B-type Gd2Si2O7: theory against experiment

Volume. Measurements give 12.29 Å³/atom (diffraction). Calculations give 12.33 Å³/atom with r2SCAN meta-GGA.

Density. In the lab it is 5820 kg/m³, or 5.82 g/cm³ (293 K). Calculations give 5.91 g/cm³ with r2SCAN meta-GGA.